First-principles data

## Ag2CaSrCl6 in R3
vdW-DF3-opt2 results
mean electron effective mass: 0.41 m_e

## hexagonal zirconium mononitride in P$\bar{6}$2m, hexagonal
r2SCAN results
lowest optical phonon at the zone centre (negative if imaginary): 133.9 cm⁻¹

## rhombohedral InCa$_2$NaBr$_6$ in R3, rhombohedral
optPBE-vdW results
volume: 33.9 Å³/atom

## Ca3Zn2P4 in C2/m
SevenNet-0 (machine-learned potential) results
remark: without LO-TO splitting
highest zone-center phonon frequency: 329 cm-1

## monoclinic SnCd$_2$Se$_3$S in Cm, monoclinic
r2SCAN results
highest zone-centre vibration of the computed cell: 328.4 cm⁻¹
energy of mixing from Cd2SnSe4 and Cd2SnS4 in the I-42m structure: 1.583 meV/atom

## CsCl-type ruthenium monosilicide
HSE06 results
remark: doubtful: it includes the strain energy of another functional's geometry
formation energy: -0.84 eV/atom
measured: RuSi (phase not stated): formation enthalpy -67 kJ/mol, or -0.347 eV/atom (298 K)

## tetragonal Rh$_2$CoTa in P4/mmm, tetragonal
HSE06 results
formation energy: -0.44 eV/atom

## hexagonal Al$_2$In$_3$Ta$_3$ in P$\bar{6}$2m, hexagonal
PBEsol results
volume: 18.4 Å³/atom

## trigonal Al$_2$CuNi$_2$ in P3m1, trigonal
HSE06 results
density of states within about 0.2 eV of the Fermi level: 0.413 states/eV per atom

## monoclinic V$_4$I$_5$Br$_3$ in Cm, monoclinic
HSE06+D3(BJ) results
remark: not the ground state; doubtful: it includes the strain energy of another functional's geometry
energy of mixing from VI2 and VBr2 in the P-3m1 structure: 14.46 meV/atom

## monoclinic Al$_3$P$_2$Sb in Cm, monoclinic
PBEsol results
formation energy: -0.36 eV/atom

## cubic Ag$_3$Ga in Pm$\bar{3}$m, cubic
OFR2 results
remark: doubtful
mean Fermi velocity: 11.54 10⁵ m/s

## wolframite-type indium tantalate, -1% uniaxial strain along [010]
r2SCAN results
remark: without LO-TO splitting
highest zone-center phonon frequency: 824 cm-1
measured: unstrained InTaO4 (P2/c): highest zone-centre phonon 829 cm⁻¹ (powder, Raman scattering)

## orthorhombic GaIn$_3$N$_2$As$_2$ in Amm2, orthorhombic
LDA results
density of states within about 0.2 eV of the Fermi level: 0.187 states/eV per atom

## rhombohedral Ag$_3$NaK$_2$Sb$_2$ in R$\bar{3}$m, rhombohedral
r2SCAN+D3(BJ)-ATM results
mean electron effective mass: 0.34 m_e

## BaRhAl6 in P4/mmm
SOGGA results
lowest optical phonon at the zone centre (negative if imaginary): 97.20 cm⁻¹

## rhombohedral Mg$_4$NaSb$_3$ in R$\bar{3}$m, rhombohedral
PET-MAD-S 1.6+D3(BJ) (machine-learned potential) results
volume: 27.2 Å³/atom

## tetragonal RbCsH$_2$Cl$_4$ in I422, tetragonal
vdW-DF3-opt2 results
bulk modulus: 15 GPa

## cubic WCo in Pm$\bar{3}$m, cubic
r2SCAN+SOC results
remark: not the ground state
calculated band gap: 0.00 eV

## monoclinic HgZnPt$_2$Hf$_2$ in C2/m, monoclinic, -0.8% biaxial strain in the (001) plane
PBEsol results
density of states within about 0.2 eV of the Fermi level: 0.376 states/eV per atom
energy relative to the unstrained cell: 2.000 meV/atom
mean in-plane stress, positive in tension: -2.276 GPa

## orthorhombic Al$_5$P$_3$As$_2$ in Imm2, orthorhombic
WC results
hole mass (harmonic mean over directions): 0.326 m_e

## cubic V$_3$ZrC$_4$ in Pm$\bar{3}$m, cubic
GFN1-xTB (tight binding) results
shear modulus (Hill average): 119.1 GPa
Young's modulus (Hill average): 305.4 GPa
elastic constant C11: 492.6 GPa
elastic constant C12: 104.4 GPa
elastic constant C44: 84.91 GPa
Poisson's ratio (Hill average): 0.282

## cubic In$_4$P$_3$Bi in P$\bar{4}$3m, cubic
mBEEF results
volume: 28.7 Å³/atom

## CdS in P42/mnm
PBEsol results
lowest optical phonon at the zone centre (negative if imaginary): 18.43 cm⁻¹
mean lattice thermal conductivity at 300 K: 6.463 W/(m K)
lattice thermal conductivity across the c axis at 300 K: 5.787 W/(m K)
lattice thermal conductivity along the c axis at 300 K: 7.816 W/(m K)
mean lattice thermal conductivity at 300 K with a single isotope of each element: 6.632 W/(m K)
measured: CdS (P63mc): thermal conductivity 16 W/(m K) (300 K), thermal conductivity 20 W/(m K) (along c, 300 K); CdS (greenockite, P63mc): thermal conductivity 14 W/(m K) (in the basal plane)